At the DFT (PBE) level, the (10-10) surface of wurtzite AlAs (P63mc) (10.5 Å film) shows a calculated minimum direct energy gap of 1.663 eV. As measured, bulk AlAs (zincblende, F-43m) has a smallest direct gap of 3.03 eV (300 K, excitonic gap, high impurity content, photoluminescence).
At the PBEsol+D3 level, an ultrathin sheet of SiS2 (P21/c, #14) (1-layer-thick film) shows a calculated minimum direct energy gap of 3.369 eV.
At the PBE0@PBE level, the (11-20) facet of hexagonal La2O2S (P-3m1, #164) (t_film = 10.2 Å) shows a calculated minimum direct energy gap of 4.536 eV.
At the HSE06 hybrid DFT level, a slab model of the (10-10) surface of ZnS (≈10-Å-thick layer) shows a calculated minimum direct energy gap of 3.534 eV.
At the HSE06 hybrid DFT level, PbSb2O6-type CaSb2O6 shows a calculated minimum direct energy gap of 5.047 eV.
At the DFT (PBE) level, the (010) facet of In3PAsSb (Cm, #8) (t_film = 6.6 Å) shows a calculated minimum direct energy gap of 0.887 eV.
At the LAK level, the (001) facet of α-cristobalite GeO2 (P41212, #92) (t_film = 9.0 Å) shows a calculated minimum direct energy gap of 2.508 eV. In experiments on bulk GeO2 (rutile, P42/mnm), the band gap is 4.68 eV (10 K, optical absorption).
At the PBE+D3 level, the (110) surface of GeSiO4 (C2221) (5.1 Å film) shows a calculated minimum direct energy gap of 4.167 eV.
According to HSE06@PBE, Ga3AsP2 (Cmc21, #36) has a calculated minimum direct energy gap of 1.906 eV.
According to HSE06@PBE, the (001) facet of NaCl-type CaSe (t_film = 8.8 Å) has a calculated minimum direct energy gap of 3.440 eV. Measurements on bulk CaSe (Fm-3m) find a smallest direct gap of 4.9 eV (at an unstated temperature).
At the HSE03 level, the (11-20) facet of alpha-Bi2Mg3 (t_film = 4.7 Å) shows a calculated minimum direct energy gap of 1.261 eV.
At the HSE06 hybrid DFT level, the (100) surface of Cu3BrI2 (Imm2) (6.3 Å film) shows a calculated minimum direct energy gap of 2.383 eV.
According to PBE0@PBE, a sheet of HfSSe (R3m) (3 layers) has a calculated minimum direct energy gap of 2.394 eV.
According to PBE0@PBE, the (010) surface of SnSiO4 (Cmmm) (6.4 Å film) has a calculated minimum direct energy gap of 4.137 eV.
At the DFT (PBE) level, the (11-20) facet of PbAs2O6 (P-31m, #162) (t_film = 7.5 Å) shows a calculated minimum direct energy gap of 2.903 eV.
At the DFT-LDA level, Ga2TeSe (P3m1, #156) shows a calculated minimum direct energy gap of 0.267 eV. Measurements on GaTe0.5Se0.5 (alloy, monoclinic, C2/m) find a band gap of 1.8 eV (nanostructure, photoluminescence).
According to PBE0@PBE, the (010) facet of TaLaO4 (P2/c, #13) (t_film = 17.0 Å) has a calculated minimum direct energy gap of 6.782 eV.
According to HSE06 hybrid DFT, ZnCdTe2 (I-42d, #122) has a calculated minimum direct energy gap of 1.877 eV.
At the HSE06 hybrid DFT level, an ultrathin sheet of BiSbS3 (Cm, #8) (2 monolayers) shows a calculated minimum direct energy gap of 1.495 eV.
At the HSE06@PBE level, As2Se3 (C2/m, #12) shows a calculated minimum direct energy gap of 1.162 eV. When As2Se3 (phase not stated) is measured, the smallest direct gap is 2.2 eV (single crystal, optical absorption and photoconduction).
At the DFT (PBE) level, the (11-20) facet of AlIn4P2As3 (R3m, #160) (t_film = 4.2 Å) shows a calculated minimum direct energy gap of 1.815 eV.
According to HSE06@PBE, the (010) facet of SnGeSTe (Cm, #8) (t_film = 8.4 Å) has a calculated minimum direct energy gap of 1.475 eV.
At the DFT (PBEsol) level, the (001) facet of scheelite-type VYO4 (I41/a, #88) (t_film = 11.1 Å) shows a calculated minimum direct energy gap of 2.774 eV. Experimentally, bulk VYO4 (I41/amd) has an optical gap of 4.0 eV (approximate absorption edge).
According to HSE06@PBE, HfSnO3 (R-3, #148) has a calculated minimum direct energy gap of 4.202 eV.